Calculated properties

When cubic CsPbCl3 (Pm-3m) is calculated with r2SCAN, the average volume per atom is 36.5 Å³/atom. In experiments on it, the volume is 35.22 Å³/atom (diffraction). When SiO2 (P21/c) (-0.8% biaxial strain in the (001) plane) is calculated with HSE06, the theoretical smallest valence-to-conduction band gap at the same k-point is 7.592 eV. In experiments on unstrained SiO2 (P42/mnm), the optical gap is 8.75 eV (single crystal, 290 K, optical absorption threshold). We ran MACE-MPA-0 (machine-learned potential) on CsHO (Cmc21) and found that its average volume per atom is 20.3 Å³/atom. When Mg2GeO4 (Fddd) is calculated with HSE06+BSE, the BSE refractive index at 589 nm is 1.855. As measured, Mg2GeO4 (Fd-3m) has a refractive index of 1.769 (powder, at 589 nm, grain immersion in white light). When Ga₇P₄N₃ (R3m, no. 160) is calculated with PBEsol, the elastic stiffness constant C44 is 51.99 GPa, the VRH Poisson's ratio is 0.279, the theoretical Vickers hardness (Hv, empirical model) is 8.270 GPa, the polycrystalline longitudinal elastic wave velocity vl is 6.108 km/s, the transverse sound velocity vt of the polycrystalline aggregate is 3.384 km/s and the Debye temperature from elastic constants is 443.4 K. We ran HSE06 on AuAgZnIn (F4̄3m, no. 216) and found that its bulk modulus B is 93 GPa. When MgCu₂Ga (P4/mmm, no. 123) (sheared by +2.4% between the [100] and [001] axes) is calculated with SevenNet-l3i5 (machine-learned potential) (remark: doubtful: it relaxed to a cell whose proportions differ from the given one's by over 8%; without LO-TO splitting), the highest-frequency Γ mode without LO–TO splitting is 301 cm-1. We ran r2SCAN+D3(BJ)-ATM on Ag4Cl3Br (I-42m) (+1.5% uniaxial strain along [001]) (remark: without LO-TO splitting) and found that its highest-frequency Γ mode without LO–TO splitting is 203 cm-1.